Simulation summary

compound, space group, case, method, remark, maximum atom-resolved spin moment [μB], observed
rhombohedral CrCl3, -, -, LDA, -, 2.634, "ordered moment = 2.86 μB (single crystal, for Cr, 5.5 K, single-crystal neutron diffraction)"
FeTaO4, C2/m, -, PBEsol, -, 4.017, "FeTaO4 (P42/mnm): ordered moment = 2.96 μB (for Fe, 77 K)"
TiPt3SSe7, P3m1, -, PBE+D3(BJ), -, 0.166, -
ilmenite-type MnSnO3, -, -, PBE, -, 4.435, -
Zn2TiO4, #91, "neutral zinc antisite on the titanium site, 28-atom cell", PBEsol+U, -, 0.000, -
CuCrS2, #160, "(11-20) surface plane, 3.5 Å film", LDA, -, 3.241, -
Y2ScAlO6, P-6m2, "neutral H interstitial, 30-atom cell", PBEsol, doubtful, 0.244, -
SbNi2AlO6, R3, -, PBE, -, 1.474, -
MnFeCo2, P4mm, "(110) surface, 3.4 Å film", PBEsol, -, 3.420, -
CuIn2Al3O8, #1, -, RPBE, -, 0.000, -
ordered In0.5Ga0.5Te, #187, "gallium-site iron, 1 in 8", PBE+D3(BJ), -, 2.846, -
CoRu, #123, "(110) surface plane, 3.6 Å film", r2SCAN+rVV10, doubtful, 1.708, -